Computed values

Crystal, Space group, experimental value, Functional, net spin moment [μB per atom]
Cs2LiYBi2, P-4m2, -, r²SCAN+rVV10, 0.00
K3NiMn2O6, C2/m, -, r²SCAN+U+rVV10, 0.00
Ba3MnNb2O9, P-3m1, "saturation moment per atom = 0.3267 μB (polycrystal, in a saturating field, 1.5 K, dc magnetization up to 35 T)", DFT (PBE), 0.00
Rb2Ni4O8(CO3), P3m1, -, r²SCAN+rVV10, 0.09